First-principles data

When YSc3Ga3N7 [I4mm] (on the lattice of YSc3In3N7) is calculated with PBEsol (remark: doubtful: a control may not isolate what it is meant to, or may not be quite as described), the calculated band gap Eg is 0.29 eV.
Measurements on unstrained Si3N4 (P31c) find an optical gap of 5.6 eV (powder, diffuse reflectance edge). When α-silicon nitride (+1% biaxial strain in the (0001) plane) is calculated with HSE06@PBE, the calculated band gap Eg is 5.90 eV.
When a nanosheet of HfZrO3Te is calculated with HSE06@PBE, the calculated band gap Eg is 1.46 eV.
We ran GW (G0W0 from PBE) on rhombohedral lithium metaarsenate [R-3c] and found that its calculated band gap Eg is 4.48 eV.
We ran HSEsol on monoclinic ordered In0.8Al0.2As [Cm] and found that its calculated band gap Eg is 0.77 eV.
When tetragonal BaAl4 [I4/mmm] is calculated with WC, the calculated band gap Eg is 0.00 eV.
When tetragonal CaMnPb2 [I-4m2] (+2% biaxial strain in the (001) plane) is calculated with LDA, the calculated band gap Eg is 0.00 eV.
Measurements on unstrained PbS0.5Se0.5 (alloy, Fm-3m) find a band gap of 0.33 eV (300 K). When rhombohedral ordered PbS0.5Se0.5 [R-3m] (+1% biaxial strain in the (0001) plane) is calculated with HSE06@PBE, the calculated band gap Eg is 0.50 eV.
We ran MS2 on orthorhombic IrNiGeSi [Pmc2_1] and found that its calculated band gap Eg is 0.00 eV.
When a nanosheet of titanium disulfide (on the lattice of SnS2) is calculated with r²SCAN, the calculated band gap Eg is 0.89 eV.
Experimentally, unstrained BaZrS3 (Pnma) has a band gap of 1.78 eV (powder, diffuse reflectance). When orthorhombic perovskite barium zirconium sulfide (+3% biaxial strain in the (100) plane) is calculated with LDA, the calculated band gap Eg is 0.68 eV.
When rhombohedral ordered MgSn0.5Ge0.5O3 [R3] is calculated with B3LYP+D3(BJ), the calculated band gap Eg is 4.97 eV.
When monoclinic TaNi3GeSi3 [Pm] (-0.75% biaxial strain in the (001) plane) is calculated with PBE, the calculated band gap Eg is 0.00 eV.
We ran SCAN on orthorhombic Cu6InBi [Pmm2] (+3% biaxial strain in the (001) plane) and found that its calculated band gap Eg is 0.00 eV.
We ran PBE+D3(BJ) on tetragonal aluminum thiophosphate [P-42c] (+2% biaxial strain in the (001) plane) and found that its calculated band gap Eg is 2.42 eV.
We ran PBE0@PBE on rhombohedral Mg2PBr [R3m] and found that its calculated band gap Eg is 1.88 eV.
We ran GFN1-xTB (tight binding) on W3MoSe12 [P4] (at 2 GPa) and found that its calculated band gap Eg is 0.38 eV.
Measurements on unstrained LaAl2Ge2 (P-3m1) find a band gap of 0 eV (a metal, no gap). When trigonal LaAl2Ge2 [P-3m1] (+1.5% biaxial strain in the (0001) plane) is calculated with r²SCAN, the calculated band gap Eg is 0.00 eV.
When LaAlO3 (perovskite) is measured, the band gap is 5.6 eV (d-state bandgap). When trigonal lanthanum aluminate [P3m1] is calculated with B3LYP, the calculated band gap Eg is 4.35 eV.
We ran PBEsol0 on CuPt-ordered Ga0.5Al0.5As (+1.5% uniaxial strain along [0001], other dimensions held) (remark: doubtful: the k-mesh, or the interpolation on it, may be too coarse) and found that its calculated band gap Eg is 2.20 eV.
We ran PBE+SOC on a nanosheet of MoSTe (+2% biaxial strain in its plane) and found that its calculated band gap Eg is 0.65 eV.
We ran PBE on trigonal LiAgGa2O4 [P3m1] (+2.4% uniaxial strain along [0001], other dimensions held) and found that its calculated band gap Eg is 0.00 eV.
When cubic Rb2PdF6 [Fm-3m] is calculated with HSE06@PBE, the calculated band gap Eg is 4.49 eV.
In the lab, Se (P3221) shows a band gap of 1.85 eV. We ran LDA on trigonal selenium [P3_221] (remark: doubtful: it relaxed to a cell whose proportions differ from the given one's by over 8%) and found that its calculated band gap Eg is 0.20 eV.
When cubic potassium niobate [Pm-3m] is calculated with revPBE, the calculated band gap Eg is 1.39 eV.
We ran PBE on TiCoIrAl [Pmmm] and found that its calculated band gap Eg is 0.00 eV.
When Ga7P4As3 [R3] (+1% biaxial strain in the (0001) plane, other dimensions held) is calculated with r²SCAN, the calculated band gap Eg is 1.56 eV.
When tetragonal CuSnO2 [P4mm] (+1.5% biaxial strain in the (001) plane) is calculated with rev-vdW-DF2, the calculated band gap Eg is 0.00 eV.
We ran r²SCAN on rhombohedral ordered ZnSn0.5Ge0.5O3 [R3] and found that its calculated band gap Eg is 1.72 eV.
We ran HSE06@PBE on rhombohedral BiGaO3 [R3c] (-0.75% biaxial strain in the (0001) plane) and found that its calculated band gap Eg is 4.31 eV.
In the lab, unstrained SrTe (Fm-3m) shows a smallest direct gap of 3.6 eV (optical spectroscopy). When rock-salt strontium telluride (-0.8% biaxial strain in the (001) plane) is calculated with r²SCAN, the calculated band gap Eg is 2.11 eV.
We ran PBEsol on tetragonal LiBiNb2O6 [P4/mmm] and found that its calculated band gap Eg is 0.00 eV.